Calculated properties

HSE06 predicts that the Ag$_{3}$Pt(11-20) surface [R-3m] (7.0 Å film) has a calculated bandgap energy of 0.00 eV.

evGW0@PBEsol gives a two-dimensional crystal of α-ClNZr [Pmmn] (1 layer) a calculated bandgap energy of 3.68 eV. When bulk ClNZr (R-3m) is measured, the band gap is 3.0 eV.

HSE06 predicts that ordered WSnTe$_{1.5}$S$_{2.5}$ [P1] has a calculated bandgap energy of 0.00 eV.

vdW-DF-cx gives the Ge$_{5}$Sn(010) surface [P2$_{1}$/m] (6.2 Å film, hydrogen-capped) a calculated bandgap energy of 1.24 eV.

HSE06 gives a slab cut parallel to the (100) plane of AlCaSiZn$_{2}$ (about 12 Å thick ({100} on the underlying tetragonal axes), with Ba for the outermost Ca) a calculated bandgap energy of 0.00 eV.

PBEsol predicts that Pd4Ag3Ga [I4/mmm] has a calculated bandgap energy of 0.00 eV.

HSE06+D3 gives a two-dimensional crystal of Br$_{4}$MnPb [P2/m] (1 layer) a calculated bandgap energy of 3.91 eV.

r2SCAN+rVV10 predicts that the AlMg$_{2}$NaS$_{4}$(100) surface [I-42m] (9.0 Å film) has a calculated bandgap energy of 2.61 eV.

optB86b-vdW gives the GaGePt(110) surface [F-43m] (8.4 Å film) a calculated bandgap energy of 0.00 eV.

PBEsol predicts that the IrRu(11-20) surface [P-6m2] (6.8 Å film) has a calculated bandgap energy of 0.00 eV.

BEEF-vdW gives the FeGa$_{4}$Rh$_{5}$(110) surface [P4/mmm] (6.3 Å film) a calculated bandgap energy of 0.00 eV.

HSE06 predicts that the (001) surface of Pd3AgZn [C2/m] (21.1 Å film) has a calculated bandgap energy of 0.00 eV.

HSE06 gives the N$_{2}$PSnTi$_{4}$(11-20) surface [P-6m2] (7.8 Å film) a calculated bandgap energy of 0.00 eV.

HISS+SOC gives the (100) surface of CsHO [Pnma] (4.4 Å film) a calculated bandgap energy of 4.48 eV.

HSE06 gives the CN$_{2}$Zr$_{6}$(10-10) surface [P-31m] (9.8 Å film) a calculated bandgap energy of 0.00 eV.

HSE06 gives the Hf$_{3}$Si(111) surface [Pm-3m] (12.2 Å film) a calculated bandgap energy of 0.00 eV.